Calculated properties

Formula & Space group & Case & Method & Cell volume per atom [A^3/atom] & measured \\
\hline
hcp platinum & P6$_3$/mmc, no. 194 & - & PET-MAD-S 1.6 (machine-learned potential) & 16 & Pt (Fm-3m): volume = 15.09 Å³/atom (diffraction) \\
orthorhombic intermetallic Mo$_4$Ag & Fmmm, no. 69 & +1.5% uniaxial strain along [010] & PET-MAD-S 1.6 (machine-learned potential) & 16 & - \\
tetragonal rhenium molybdenum oxide (ReMoO$_6$) & P4mm, no. 99 & +1% uniaxial strain along [100] & PET-OMat-S (machine-learned potential) & 14 & - \\
monoclinic tungsten diphosphide & C2/m, no. 12 & +0.8% uniaxial strain along [010] & PET-OMat-S (machine-learned potential) & 15 & unstrained WP2 (C2/m): volume = 14.60 Å³/atom (diffraction) \\